DFT results

Compound  Symmetry  System  Functional  Calculated E_gap [eV]  measured
Li₂IrCl₆  R3̄  free-standing 2D crystal, layer number N = 1  vdW-DF  0.00  -
Sr₂Sc₂O₅(110)  C2/m  7.7 Å thick  HISS  4.55  -
Pd₃V₂S₈  P3̄m1  -  rVV10  0.82  -
AgCu₂Sn₄  -  slab cut parallel to the (101̄1) plane, thickness: approx. 7 Å, indexing: ordered cell, substitution: Bi for outermost Sn  DFT-LDA  0.00  -
Hf₅TaAg₂  P4̄m2  -  r²SCAN+SOC  0.00  -
RhInBi(110)  F4̄3m  6.8 Å thick  r²SCAN+SOC  0.00  -
SrRuIrGa2  I-4m2  -  HSE06 hybrid DFT  0.00  -
Pd8Al2Sb  C2/m  (100) surface, 6.6 Å film  HSE06 hybrid DFT  0.00  -
Gd2S3-type Y₂O₃  -  -  r2SCAN meta-GGA  3.30  Y2O3 (Ia-3): optical gap 5.61 eV (polycrystal, Tauc analysis of the UV absorption edge)
Y2IrGe  P21/m  -  HSE06 hybrid DFT  0.00  -
stannite-type Cu₂HgSnSe₄  -  -  HSE12  0.60  band gap 0.17 eV (tetragonal)
Gd₂CCl(112̄0)  R3̄m  5.5 Å thick  HSE06 hybrid DFT  0.00  -
TaIrNiZn(100)  I4̄m2  7.8 Å thick  MVS  0.00  -
Ti2In5  -  (100) film, about 10 Å thick, with Ga for the outermost In  HSE06 hybrid DFT  0.00  -
MnGeSe₄  P2/m  free-standing 2D crystal, layer number N = 1  r2SCAN meta-GGA  0.00  -
Ti₃Fe₅RuSiGe₂  Cm  -  HSE06 hybrid DFT  1.65  -
CoB  Pnma  -  PBEsol+DMFT  0.00  band gap 0 eV (a metal, no gap)
LiNbIrAl(110)  F4̄3m  10.8 Å thick  rev-vdW-DF2  0.00  -
Fr₂PdBr₆(111)  Fm3̄m  6.2 Å thick  BEEF-vdW  1.19  -
TaCo₅(100)  Cmmm  3.6 Å thick  r2SCAN meta-GGA  0.00  -
Ag5In4  P-1  -  r²SCAN+D3(BJ)  0.00  -
AgAlTe₂  -  slab cut parallel to the (010) plane, approximately 9 Å thick, {110} in cubic notation, with sulfur replacing the outermost tellurium  HSE06 hybrid DFT  2.25  -
Pt₂Pd(110)  I4/mmm  5.9 Å thick  HSE06 hybrid DFT  0.00  -
Pb4SnSe4Te  Cm  (010) surface, 6.5 Å film  HSE06 hybrid DFT  0.96  bulk Pb4SnSe4Te (alloy, Fm-3m): band gap 0.14 eV (300 K, handbook value)